formula	symmetry	system	experiment	method	remark	result
Fe₂MnNi₆Pt₃	#25	-	-	DFT (PBEsol)	-	density of states within about 0.4 eV of the Fermi level 0.829 states/eV per atom; spin polarisation near the Fermi level -34.05 %; largest spin moment on one atom 3.437 μB
C₅GeSi₅Sn	#6	(001)-plane biaxial strain: +1%	-	PBE+D3(BJ)	-	density of states within about 0.4 eV of the Fermi level 0.102 states/eV per atom; energy relative to the unstrained cell 2.485 meV/atom; mean in-plane stress, positive in tension 3.346 GPa
GeNi₆Pt₂Si₇	#6	at p = 5 GPa	-	DFT (PBE)	-	density of states within about 0.4 eV of the Fermi level 0.293 states/eV per atom
Co₂S₆Ta₉	#189	(0001)-plane biaxial strain: +0.75%	-	DFT (PBE)	-	density of states within about 0.4 eV of the Fermi level 0.505 states/eV per atom; energy relative to the unstrained cell 1.022 meV/atom; mean in-plane stress, positive in tension 1.428 GPa
C₃N₃Nb₄Ta₂	#156	-	-	vdW-DF	-	density of states within about 0.4 eV of the Fermi level 0.408 states/eV per atom
Pt₄SSe₄Te₃	#6	-	-	DFT (LDA)	doubtful	density of states within about 0.4 eV of the Fermi level 0.309 states/eV per atom
In6N5P	P3m1	+0.8% biaxial strain in the (0001) plane	-	DFT (PBEsol)	-	density of states within about 0.4 eV of the Fermi level 0.067 states/eV per atom; energy relative to the unstrained cell 1.271 meV/atom; mean in-plane stress, positive in tension 1.652 GPa
NbReS₈W₂	#25	(010)-plane biaxial strain: -0.8%	-	r2SCAN+D3(BJ)	-	density of states within about 0.4 eV of the Fermi level 0.341 states/eV per atom; energy relative to the unstrained cell 2.204 meV/atom; mean in-plane stress, positive in tension -2.187 GPa
nichromite (nickel(II) chromite)	-	(001)-plane biaxial strain: +3%	unstrained NiCr2O4 (Fddd): ordered moment = 1.83 μB (for Ni, 2 K, neutron powder diffraction)	DFT (PBEsol)	-	density of states within about 0.4 eV of the Fermi level 0.500 states/eV per atom; spin polarisation near the Fermi level 98.09 %; largest spin moment on one atom 2.658 μB; energy relative to the unstrained cell 9.214 meV/atom; mean in-plane stress, positive in tension 5.657 GPa
CdMnSe₂	#166	-	-	DFT (PBEsol)	-	density of states within about 0.4 eV of the Fermi level 0.164 states/eV per atom; largest spin moment on one atom 4.295 μB
Co₂GeNi₂Si	#6	-	-	revPBE	-	density of states within about 0.4 eV of the Fermi level 0.746 states/eV per atom
BrPTa	#164	-	-	r2SCAN+rVV10	-	density of states within about 0.4 eV of the Fermi level 0.410 states/eV per atom
S₇SeSn₃V	#156	-	-	PBE+D3(BJ)	-	density of states within about 0.4 eV of the Fermi level 0.224 states/eV per atom; spin polarisation near the Fermi level 78.06 %; largest spin moment on one atom 1.208 μB
Pt₂S₅Se₃Ta₂	#6	-	-	DFT (PBEsol)	-	density of states within about 0.4 eV of the Fermi level 0.238 states/eV per atom
Au₂NiPt	#10	-	-	DFT (PBE)	doubtful	density of states within about 0.4 eV of the Fermi level 0.951 states/eV per atom; spin polarisation near the Fermi level -39.68 %
TiZn₂	#194	-0.5% strain applied along the [112̄0] axis	-	TPSS	-	density of states within about 0.4 eV of the Fermi level 0.659 states/eV per atom; spin polarisation near the Fermi level -13.28 %; largest spin moment on one atom 0.956 μB
NiPd₄Pt₃Si₈	#6	at p = 6 GPa	-	DFT (LDA)	-	density of states within about 0.4 eV of the Fermi level 0.251 states/eV per atom
CoNi₂PdSi₈	#8	at p = 6 GPa	-	WC	-	density of states within about 0.4 eV of the Fermi level 0.200 states/eV per atom
CuO	Fm-3m	-	-	DFT (LDA)	-	density of states within about 0.4 eV of the Fermi level 0.682 states/eV per atom
C₃Hf₂N₃Zr₄	#12	(100)-plane biaxial strain: +2.4%	-	DFT (PBEsol)	-	density of states within about 0.4 eV of the Fermi level 0.258 states/eV per atom
N₂TaV	#174	-	-	TPSS	doubtful	density of states within about 0.4 eV of the Fermi level 0.226 states/eV per atom
InCuO	C2/c	at 5 GPa	-	SCAN	doubtful: the average over energy may be far from the value at the Fermi level itself, and can even change the other way	density of states within about 0.4 eV of the Fermi level 0.172 states/eV per atom
ordered Zr₀.₅Hf₀.₅Si₂	#13	-	-	AM05	-	density of states within about 0.4 eV of the Fermi level 0.331 states/eV per atom
Ta5RuN6	R3	at 6 GPa	-	DFT (PBEsol)	-	density of states within about 0.4 eV of the Fermi level 0.399 states/eV per atom